HgS (P6<sub>3</sub>mc, No. 186), [11-20] axis strained uniaxially by -1% by DFT (PBEsol) -> volume 25 Å³ per atom [observed: unstrained HgS (F-43m): volume = 25.05 Å³/atom (diffraction)]
Y2HfTiO7 (Cm) by SevenNet-l3i5+D3(BJ) (machine-learned potential) -> formation energy -3.4 eV per atom
SrMgCuAs<sub>2</sub> (P3m1, No. 156) by MACE-MPA-0 (machine-learned potential) -> formation energy -0.7 eV per atom
cubic perovskite CaHfO3 (Pm-3m) by r2SCAN meta-GGA -> mean electron effective mass 0.51 electron masses
rhombohedral KNbO3 (R3m), -1.6% uniaxial strain along [11-20] by PET-OMAD-S (machine-learned potential) -> energy relative to the unstrained cell 1.505 meV/atom, uniaxial stress, positive in tension -2.464 GPa
SnPtS<sub>2</sub>Se<sub>2</sub> (P2/m, No. 10) by PBE+D3(BJ) -> volume 22 Å³ per atom
Ga4SbAs3 (P-43m) by DFT (PBEsol) -> volume 24 Å³ per atom
ordered CdSe<sub>0.75</sub>Te<sub>0.25</sub> (R-3m, No. 166) by PET-MAD-S 1.6 (machine-learned potential) -> formation energy -0.6 eV per atom
LaBiFe<sub>2</sub>O<sub>6</sub> (R32, No. 155), at 7.5 gigapascals by DFT (PBE) -> net magnetic moment 0.5 μB per atom
zinc-blende TaN by PW91 (remark: without LO-TO splitting) -> highest zone-center phonon frequency 390 cm⁻¹
Ti<sub>3</sub>PtSi<sub>4</sub> (Pm, No. 6), -1% (001) biaxial strain by DFT (PBEsol) -> computed band gap 0.0 eV
PtCu (P-6m2) by DFT (PBEsol) -> volume 13 Å³ per atom